DFT results

revTPSS run on cubic Cr2O4Zn [Fd-3m] finished: G (polycrystalline average) = 61.2 GPa, Young's modulus of a randomly oriented polycrystal = 166 GPa, polycrystalline Poisson's ratio ν = 0.355, elastic stiffness c11 = 256 GPa, elastic stiffness c12 = 158 GPa, elastic stiffness c13 = 158 GPa
PBE+D3 run on half-Heusler BiErPd finished: G (polycrystalline average) = 42.0 GPa, Young's modulus of a randomly oriented polycrystal = 109 GPa, polycrystalline Poisson's ratio ν = 0.298, elastic stiffness c11 = 142 GPa, elastic stiffness c12 = 63.9 GPa, elastic stiffness c13 = 63.9 GPa [experiment: Young's modulus 110 GPa (half-Heusler, polycrystal, spark plasma sintered, PEM)]
optB88-vdW run on hexagonal Al2Be3O18Si6 [P6/mcc] finished: G (polycrystalline average) = 73.1 GPa, Young's modulus of a randomly oriented polycrystal = 192 GPa, polycrystalline Poisson's ratio ν = 0.315, elastic stiffness c11 = 292 GPa, elastic stiffness c12 = 124 GPa, elastic stiffness c13 = 116 GPa [experiment: shear modulus 79.2 GPa (beryl, single crystal, 298 K), Poisson's ratio 0.309 (beryl, single crystal, 298 K, sample of density 2.698 g/cm3, Hill average from single-crystal elastic constants, ultrasonic pulse), C11 280 GPa (beryl, single crystal, adiabatic), C12 128.9 GPa (hexagonal, single crystal, 298 K), C13 118.5 GPa (hexagonal, single crystal, 298 K)]
PBE0 run on cubic perovskite CaF3Rb finished: G (polycrystalline average) = 28.2 GPa, Young's modulus of a randomly oriented polycrystal = 71.4 GPa, polycrystalline Poisson's ratio ν = 0.266, elastic stiffness c11 = 109 GPa, elastic stiffness c12 = 21.7 GPa, elastic stiffness c13 = 21.7 GPa [experiment: shear modulus 27.28 GPa (cubic perovskite, 298 K, Hill average of measured single-crystal elastic constants, ultrasonic pulse), Poisson's ratio 0.27 (cubic perovskite, 298 K, Hill average of measured single-crystal elastic constants, ultrasonic pulse)]
BLYP run on tetragonal Br5CsPb2 finished: G (polycrystalline average) = 3.41 GPa, Young's modulus of a randomly oriented polycrystal = 8.84 GPa, polycrystalline Poisson's ratio ν = 0.298, elastic stiffness c11 = 12.9 GPa, elastic stiffness c12 = 11.1 GPa, elastic stiffness c13 = 2.9 GPa
vdW-DF3-opt2 run on Ca3Cr2Si3O12 [Ia-3d] finished: G (polycrystalline average) = 89.2 GPa, Young's modulus of a randomly oriented polycrystal = 225 GPa, polycrystalline Poisson's ratio ν = 0.259, elastic stiffness c11 = 295 GPa, elastic stiffness c12 = 85.2 GPa, elastic stiffness c13 = 85.2 GPa [experiment: shear modulus 92 GPa (uvarovite, garnet, single crystal, 298 K), C11 304 GPa (uvarovite, garnet, single crystal, 298 K), C12 91 GPa (uvarovite, garnet, single crystal, 298 K)]
r2SCAN meta-GGA run on 2H-S2Sn [P-3m1] finished: G (polycrystalline average) = 17.1 GPa, Young's modulus of a randomly oriented polycrystal = 41.9 GPa, polycrystalline Poisson's ratio ν = 0.222, elastic stiffness c11 = 126 GPa, elastic stiffness c12 = 32.2 GPa, elastic stiffness c13 = 4.7 GPa
revPBE run on geikielite (MgO3Ti) [R-3] finished: G (polycrystalline average) = 79.6 GPa, Young's modulus of a randomly oriented polycrystal = 203 GPa, polycrystalline Poisson's ratio ν = 0.275, elastic stiffness c11 = 297 GPa, elastic stiffness c12 = 123 GPa, elastic stiffness c13 = 71.7 GPa
r2SCAN+rVV10 run on cubic Co3O4 finished: G (polycrystalline average) = 88.1 GPa, Young's modulus of a randomly oriented polycrystal = 235 GPa, polycrystalline Poisson's ratio ν = 0.334, elastic stiffness c11 = 322 GPa, elastic stiffness c12 = 193 GPa, elastic stiffness c13 = 193 GPa [experiment: shear modulus 83.7 GPa (polycrystal, 295 K, resonant ultrasound spectroscopy), Young's modulus 219 GPa (polycrystal, 295 K, resonant ultrasound spectroscopy), Poisson's ratio 0.308 (polycrystal, 295 K, resonant ultrasound spectroscopy)]
MS2 run on rutile GeO2 [P42/mnm] finished: G (polycrystalline average) = 145 GPa, Young's modulus of a randomly oriented polycrystal = 361 GPa, polycrystalline Poisson's ratio ν = 0.249, elastic stiffness c11 = 308 GPa, elastic stiffness c12 = 164 GPa, elastic stiffness c13 = 180 GPa [experiment: shear modulus 150 GPa (tetragonal), Young's modulus 378 GPa (tetragonal), Poisson's ratio 0.256 (rutile, 293 K, Hill average of single-crystal elastic constants, ultrasonic pulse), C11 337.2 GPa (single crystal, ultrasonics), C12 188.2 GPa (single crystal, ultrasonics), C13 187.4 GPa (single crystal, ultrasonics)]
HSE06+D3, on the crystal relaxed again in that run on trippkeite As2CuO4 (remark: relaxed again to a volume 8% smaller than its ground state's) finished: G (polycrystalline average) = 18.2 GPa, Young's modulus of a randomly oriented polycrystal = 47.7 GPa, polycrystalline Poisson's ratio ν = 0.308, elastic stiffness c11 = 42.0 GPa, elastic stiffness c12 = 35.9 GPa, elastic stiffness c13 = 20.4 GPa
r2SCAN meta-GGA run on post-perovskite CaIrO3 finished: G (polycrystalline average) = 82.3 GPa, Young's modulus of a randomly oriented polycrystal = 214 GPa, polycrystalline Poisson's ratio ν = 0.301, elastic stiffness c11 = 417 GPa, elastic stiffness c12 = 102 GPa, elastic stiffness c13 = 77.5 GPa
r2SCAN+D4 run on GaSb finished: G (polycrystalline average) = 35.3 GPa, Young's modulus of a randomly oriented polycrystal = 87.3 GPa, polycrystalline Poisson's ratio ν = 0.238, elastic stiffness c11 = 88.7 GPa, elastic stiffness c12 = 38.9 GPa, elastic stiffness c13 = 38.9 GPa [experiment: shear modulus 34.2 GPa (isotropic average of measured elastic constants), Young's modulus 76 GPa (sphalerite), Poisson's ratio 0.248 (isotropic average of measured elastic constants), C11 88.4 GPa (cubic, single crystal), C12 40.4 GPa (cubic, 298 K)]
r2SCAN+rVV10 run on 3C-CSi [F-43m] finished: G (polycrystalline average) = 203 GPa, Young's modulus of a randomly oriented polycrystal = 470 GPa, polycrystalline Poisson's ratio ν = 0.158, elastic stiffness c11 = 414 GPa, elastic stiffness c12 = 137 GPa, elastic stiffness c13 = 137 GPa [experiment: shear modulus 186 GPa (β), Young's modulus 480 GPa (β, zincblende), Poisson's ratio 0.17 (3C, 298 K, isotropic aggregate average from single-crystal elastic constants), C11 395 GPa, C12 142 GPa (zinc blende (3C, beta), quoted earlier experiment)]
r2SCAN0 run on half-Heusler CoSbTi [F-43m] finished: G (polycrystalline average) = 76.6 GPa, Young's modulus of a randomly oriented polycrystal = 169 GPa, polycrystalline Poisson's ratio ν = 0.107, elastic stiffness c11 = 185 GPa, elastic stiffness c12 = 15.3 GPa, elastic stiffness c13 = 15.3 GPa [experiment: Young's modulus 196 GPa (half-Heusler, polycrystal, PEM)]
PBE0 run on corundum-type O3Ti2 [R-3c] finished: G (polycrystalline average) = 78.1 GPa, Young's modulus of a randomly oriented polycrystal = 208 GPa, polycrystalline Poisson's ratio ν = 0.330, elastic stiffness c11 = 342 GPa, elastic stiffness c12 = 144 GPa, elastic stiffness c13 = 143 GPa [experiment: shear modulus 94.5 GPa, Poisson's ratio 0.302 (α-Al2O3 type, 296 K, Hill average of single-crystal constants, ultrasonic pulse)]